[HSE06+D3(BJ)] C10H8Br2Fe (No. 4), at 4 GPa (remark: without LO-TO splitting): highest optical phonon frequency at Γ = 3322 1/cm [experiment: C10H8Br2Fe (P21) at ambient pressure: highest zone-centre phonon = 3110 cm⁻¹ (powder, 295 K, FTIR in KBr pellet)]